## AlBN2 (Pm), +1% uniaxial strain along [100]
r2SCAN+rVV10 results
maximum distance from N to its first-shell neighbors: 1.607 angstrom
avg. transverse strain εT: -0.086 %

## Ga3S2SbSe4 (Cm)
PET-MAD-S 1.6 (machine-learned potential) results
ω_max(Γ) of the simulation cell: 338.1 cm⁻¹

## manganese diboride (Cmmm)
r²SCAN results
remark: not the ground state
volume: 7.9 Å3/atom
experimental value: MnB2 (P6/mmm): volume 7.92 Å³/atom (diffraction)

## CsInCdBr6 (cesium indium cadmium bromide) (P312)
LDA results
formation energy: -1.34 eV/atom

## TiNbCu4 intermetallic (Immm)
PBEsol results
remark: doubtful: it relaxed to a cell whose proportions differ from the given one's by over 8%
volume: 13.0 Å3/atom

## Ta2V3 intermetallic (Fmmm), at 8 GPa
r²SCAN results
maximum distance from Ta to its first-shell neighbors: 3.305 angstrom
volumetric strain: -3.774 %

## ZrCoZn intermetallic (Cmcm), -1.6% uniaxial strain along [001]
PBEsol results
electronic DOS in a window of about ±0.2 eV centered on the Fermi energy: 0.592 states/eV per atom
energy relative to the unstrained structure: 1.909 meV per atom
σ (uniaxial, tension positive): -2.612 GPa

## CsIO6Pb (P312)
HSE06 results
lowest optical-branch frequency at the BZ center (negative for an imaginary mode): 49.73 cm⁻¹

## BGaP2 (Pmc21)
HSE06 results
calculated electronic band gap: 0.98 eV

## AsCo2SbSe2 (P21), on the lattice of Co2SbAsS2
HSE06 results
lowest optical-branch frequency at the BZ center (negative for an imaginary mode): 124.9 cm⁻¹

## Mg3BeC8 (magnesium beryllium carbide) (Immm)
r2SCAN+rVV10 results
ρ: 2.080 g/cm^3
average nearest-neighbor distance: 1.522 angstrom
a-axis lattice constant: 5.197 angstrom
cell length b: 5.593 angstrom
unit cell dimension c: 9.779 angstrom
mean Mg–neighbor distance (2 nearest neighbors): 2.111 angstrom

## BrLaO2Pb (I4mm), +2% biaxial strain in the (001) plane
r²SCAN results
energy relative to the unstrained structure: 6.577 meV per atom
⟨σ∥⟩ (tension positive): 2.324 GPa